Computed values

We ran r²SCAN on BaIn2 (Imma, no. 74) and found that its cell volume per atom is 32.6 Å3/atom. When Ho4Mn3RuSi4 (P-4m2, no. 115) is calculated with r²SCAN (remark: 4f moments left out), the magnetic moment is 0.27 μ_B/atom. We ran r2SCAN+rVV10 on ZnGe(PO4)2 (C2/m) and found that its ΔH_f is -2.17 eV atom⁻¹. When Ce3GeTe2 (C2/m, no. 12) is calculated with r²SCAN (remark: the magnetic order is undecided), the maximum local moment m_max is 1.05 Bohr magnetons, the μ_0M_s is 0.07 T, the magnitude of the spin polarisation of the Fermi-level density of states is 17 % and the ferromagnetic stabilization energy relative to the lowest competing magnetic order is -8 meV per magnetic atom. When MgZn2Te3 (Cc, no. 9) is calculated with HSE06 with spin-orbit coupling, the HSE06 Rashba fraction of the CBM spin texture is 0.00 %, the valley splitting at the valence band maximum (HSE06) is 0.000 meV and the HSE06+SOC band gap indirectness (E_dir − E_g) is 0.00 eV. When ZrFe3 (Pm-3m) is calculated with r²SCAN, the maximum local moment m_max is 2.39 Bohr magnetons, the μ_0M_s is 1.20 T, the magnitude of the spin polarisation of the Fermi-level density of states is 95 % and the ferromagnetic stabilization energy relative to the lowest competing magnetic order is 91 meV per magnetic atom. When SrLaMnNbO6 (P2_1, no. 4) is calculated with r²SCAN (remark: without LO-TO splitting), the ω_max(Γ) is 725 cm-1. When antifluorite Mg2Ge (Fm-3m) is calculated with r²SCAN, the r2SCAN phonon thermal conductivity in the a direction at 300 K from Boltzmann transport theory is 10.14 W/(m·K), the κ_ph(300 K) parallel to b from the Peierls–Boltzmann equation at the r²SCAN level is 10.14 W/(m·K), the lattice contribution to the c-axis thermal conductivity at 300 K from Boltzmann transport theory at the r2SCAN level is 10.14 W/(m·K), the Λ at κ_cum/κ_L = 0.5 (r2SCAN phonon BTE, 300 K) is 14.6 nm, the mean κ_lat at 300 K with no phonon–isotope scattering (r2SCAN phonon BTE) is 10.85 W/(m·K) and the four-phonon scattering fraction for heat-carrying modes at 300 K from the Boltzmann transport equation with r2SCAN is 7.9 %. Measurements on it find a thermal conductivity of 9.3 W/(m K) (300 K) and a thermal conductivity of 13 W/(m K) (298 K, undoped). We ran r²SCAN on elpasolite Cs2LiTmCl6 and found that its cell volume per atom is 28.4 Å3/atom. When ZrMo2O8 (Pmn21) is calculated with r²SCAN, the compression modulus is 58 GPa. Experimentally, ZrMo2O8 (α, P-31c) has a bulk modulus of 17 GPa. We ran r²SCAN on Cd5Te4S (R3m, no. 160) and found that its shear modulus of elasticity is 14 GPa and its Young's modulus E is 39 GPa. We ran r2SCAN+rVV10 on Ca5Al2Bi6 (Pbam, no. 55) and found that its mean linear thermal expansion coefficient at 300 K within the full quasi-harmonic approximation (r2SCAN) is 17.3 10⁻⁶/K, its percentage of the positive CTE contribution offset by negative-Grüneisen modes at 300 K (r2SCAN) is 0.00 % and its (∂T/∂P)_S at 300 K (r2SCAN+vdW) is 10.93 K/GPa. We ran phonons alone in r2SCAN, at 300 K on LaNi2Si2 (I4/mmm) and found that its r2SCAN electron mean free path at 300 K, including any spin-orbit correction is 5.3 nm and its r2SCAN electron-phonon resistivity at 300 K, SOC-corrected where applicable is 26.47 uOhm cm. We ran r2SCAN+rVV10 on trigonal Te (P3121) and found that its compression modulus is 25 GPa. Experimentally, it has a bulk modulus of 23 GPa (measurement temperature between 1 and 300 K). When In2SbAs (I-42d, no. 122) is calculated with HSE06+D3, the ω_max(Γ) in HSE06 without LO-TO splitting is 230 cm-1, the HSE06-calculated ratio of the strongest infrared line's strength to the summed strength of all lines is 33 %, the band strength A of the most intense infrared absorption with the HSE06 hybrid functional is 232 km/mol per formula unit, the total IR intensity per unit volume (HSE06) is 5.79 km/mol per Å³ and the wavenumber of the most intense infrared band calculated with HSE06 is 212 cm-1. When the (120) surface plane of Ag3SbSe4 (Pmn2_1, no. 31) is calculated with r2SCAN+rVV10, the surface energy is 0.31 J m-2. We ran r²SCAN on Na5ReO6 (C2/m, no. 12) and found that its compression modulus is 65 GPa. When ZrZn (Pm-3m) is calculated with r²SCAN, the lowest principal value of ρ_e-ph at 300 K from r2SCAN with any correction for spin-orbit interaction is 28.21 uOhm cm. We ran r²SCAN on the (001) surface plane of BiPd2O4 (P-1, no. 2) and found that its surface energy is 1.10 J m-2. When C15 SrPt2 is calculated with r²SCAN, the magnetic moment is 0.00 μ_B/atom. When λ-LaBO3 is calculated with HSE, the aa component of the lattice thermal conductivity tensor at 300 K (phonon Boltzmann equation, DFT-HSE06) is 3.30 W/(m·K), the bb component of the lattice thermal conductivity tensor at 300 K (BTE with HSE06 force constants) is 3.17 W/(m·K), the component of the lattice thermal conductivity tensor along c at 300 K (DFT-HSE06, BTE) is 3.31 W/(m·K), the phonon MFP at 50% of cumulative κ_L at 300 K from the HSE06 Boltzmann transport equation is 14.5 nm, the HSE06-BTE average κ_lat at 300 K with no isotope scattering is 3.57 W/(m·K) and the proportion of heat-carrying phonon scattering due to 4-phonon interactions at 300 K (Peierls-Boltzmann equation, HSE06 hybrid functional) is 7.9 %. We ran r2SCAN+rVV10 on Cs2InBr5 (I4mm, no. 107) and found that its ΔH_f is -1.56 eV atom⁻¹. When Zn2SiS4 (I-42m, no. 121) is calculated with r²SCAN, the r2SCAN phonon thermal conductivity in the a direction at 300 K from Boltzmann transport theory is 11.87 W/(m·K), the κ_ph(300 K) parallel to b from the Peierls–Boltzmann equation at the r²SCAN level is 11.87 W/(m·K), the lattice contribution to the c-axis thermal conductivity at 300 K from Boltzmann transport theory at the r2SCAN level is 16.41 W/(m·K), the Λ at κ_cum/κ_L = 0.5 (r2SCAN phonon BTE, 300 K) is 178.9 nm, the mean κ_lat at 300 K with no phonon–isotope scattering (r2SCAN phonon BTE) is 13.93 W/(m·K) and the four-phonon scattering fraction for heat-carrying modes at 300 K from the Boltzmann transport equation with r2SCAN is 10.1 %. We ran r2SCAN+U on Li11Mn13O32 (C2/m) and found that its ΔH_f is -2.03 eV atom⁻¹. We ran r²SCAN on V2Si (Pnma, no. 62) and found that its compression modulus is 140 GPa. We ran r²SCAN on Dy2Ni3Ga5 (Ibam, no. 72) and found that its compression modulus is 115 GPa. We ran r2SCAN+rVV10 on BaSn2P2 (R-3m) and found that its magnetic moment is 0.00 μ_B/atom. When La3Ge7 (Cmmm, no. 65) is calculated with r²SCAN, the cell volume per atom is 23.6 Å3/atom. We ran r²SCAN on Ti2CN (R-3m) and found that its lowest principal value of ρ_e-ph at 300 K from r2SCAN with any correction for spin-orbit interaction is 12.73 uOhm cm. We ran r2SCAN+rVV10 on Cu2In2Se3S (C2, no. 5) and found that its calculated density is 5.56 g cm⁻³, its E_compound − E_competing phases is 2 meV/atom and its cohesive energy E_c is 3.65 eV atom⁻¹. When γ-Sr2GeSe4 is calculated with a fit to the RPA's screening (on r2SCAN's bands), the reciprocal screening length is 1.20 Å⁻¹. When Ti2AlC MAX phase is calculated with phonons alone in r2SCAN, at 300 K, the r2SCAN electron mean free path at 300 K, including any spin-orbit correction is 15.7 nm and the r2SCAN electron-phonon resistivity at 300 K, SOC-corrected where applicable is 11.14 uOhm cm.